First-principles data

| Crystal | Symmetry | System | Theory | Remark | Result | measured |
|---|---|---|---|---|---|---|
| 6H-silicon carbide | #186 | +1.5% biaxial strain parallel to (0001), zero out-of-plane strain | HSE06@PBE | - | calculated smallest direct gap 4.164 eV | unstrained SiC (cubic, F-43m): smallest direct gap = 6.0 eV (300 K) |
| cesium sodium aluminum chloride (Cs2NaAlCl6) | #225 | - | vdW-DF2 | - | Poisson's ratio (Hill average) 0.267; longitudinal speed of sound in a polycrystal 3.831 km/s; transverse speed of sound in a polycrystal 2.159 km/s; elastic Debye temperature 233.3 K | - |
| ordered In0.75Ga0.25Te0.5Se0.5 | #22 | under uniaxial strain of +1% in the [001] direction | r2SCAN meta-GGA | - | volume 30 Å³ per atom | - |
| Ca3Zn6As3BiP2 | #157 | under uniaxial strain of +0.8% in the [11-20] direction | PET-OMAD-S+D3(BJ) (machine-learned potential) | - | energy relative to the unstrained cell 0.424 meV/atom; uniaxial stress, positive in tension 0.862 GPa | - |
| potassium strontium lanthanum oxide (K2Sr3La2O7) | #71 | under uniaxial strain of -1.2% in the [100] direction | PET-OMAD-S (machine-learned potential) | - | volume 18 Å³ per atom | - |
| nonacobalt octasulfide | #225 | biaxial ε∥ = +1%, (001) plane | r2SCAN meta-GGA | - | density 5.626 g/cm³; mean distance to the nearest neighbour 2.134 Å; shortest distance from S to its first shell of neighbours 2.090 Å; longest distance from S to its first shell of neighbours 2.358 Å; strain normal to the (001) plane -0.704 % | unstrained Co9S8 (pentlandite, Fm-3m): density = 5.34 g/cm³ (X-ray cell) |
| CrFeNi2 | Pmmm | - | MACE-MPA-0 (machine-learned potential) | - | formation energy 0.0 eV per atom | - |
| Fe-Co-Pt-Ni compound FeCo3PtNi3 | #99 | - | PW91 | - | density of states within about 0.2 eV of the Fermi level 1.035 states/eV per atom; spin polarisation near the Fermi level -65.03 %; largest spin moment on one atom 2.756 μB | - |
| Mn-Co-Ni compound MnCoNi6 | #123 | under uniaxial strain of -2% in the [001] direction | DFT (PBEsol) | - | lattice constant a 3.513 Å; lattice constant c 6.863 Å; density 9.138 g/cm³; mean distance to the nearest neighbour 2.442 Å; shortest distance from Co to its first shell of neighbours 2.428 Å; longest distance from Co to its first shell of neighbours 2.484 Å | - |
| H2PbNi2As2O10 | C2/m | - | PET-OMat-S (machine-learned potential) | not the ground state | shear modulus (Hill average) 35.38 GPa; Young's modulus (Hill average) 92.00 GPa; Poisson's ratio (Hill average) 0.300; longitudinal speed of sound in a polycrystal 4.785 km/s; transverse speed of sound in a polycrystal 2.558 km/s; elastic Debye temperature 376.9 K | - |
| CdSnSe2 | P-4m2 | on the lattice of CdZnSe2 | LAK | - | density of states within about 0.2 eV of the Fermi level 0.137 states/eV per atom | - |
| Ga2S2Te | #109 | - | r2SCAN meta-GGA | - | electron effective mass 0.43 electron masses | - |
| La2Rh2Li | P4/mbm | - | DFT (PBEsol) | - | formation energy -0.5 eV per atom | - |
| ordered In0.2Ga0.8As0.2Sb0.8 | #160 | +2% biaxial strain parallel to (0001), zero out-of-plane strain | DFT (PBEsol) | - | calculated band gap 0.0 eV | - |
| Th2Al | I4/mcm | - | SevenNet-0 (machine-learned potential) | - | lowest optical phonon at the zone centre (negative if imaginary) 48.27 cm⁻¹ | - |
| indium copper oxide (InCuO) | #15 | at 8 GPa | PBE+U | - | density of states within about 0.4 eV of the Fermi level 0.171 states/eV per atom | - |
| RuTe2 | Pa-3 | +1% biaxial strain in the (001) plane | B3LYP | doubtful: the step to a band edge, which was taken from another method's bands, may not hold here | calculated band gap 1.3 eV | unstrained RuTe2 (Pa-3): band gap = 0.39 eV (single crystal, optical absorption) |
| silver | #166 | - | DFT (PBE) | doubtful | mean Fermi velocity 12.99 10⁵ m/s | - |
| molybdenum trioxide | - | 2D sheet, in-plane uniaxial ε = -1%, ⊥ shortest lattice translation | r2SCAN meta-GGA | - | ionization energy 8.8 eV | - |
| Cu2GaScO4 | P-3m1 | - | MACE-MPA-0 (machine-learned potential) | - | formation energy -2.0 eV per atom | - |
| ZrGeH3 | #63 | - | PET-OMat-S (machine-learned potential) | - | formation energy -0.3 eV per atom | - |
| cadmium metastannate | #155 | under uniaxial strain of +0.75% in the [1-100] direction | DFT (PBEsol) | - | volume 13 Å³ per atom | - |
| Fe4O3F5 | Amm2 | - | DFT (PBE) | doubtful | density of states within about 0.4 eV of the Fermi level 0.351 states/eV per atom; spin polarisation near the Fermi level -6.50 % | - |
| calcium copper vanadium oxide (CaCuV4O12) | #2 | biaxial ε∥ = +1.5%, (001) plane | PET-OMat-S (machine-learned potential) | - | volume 14 Å³ per atom | - |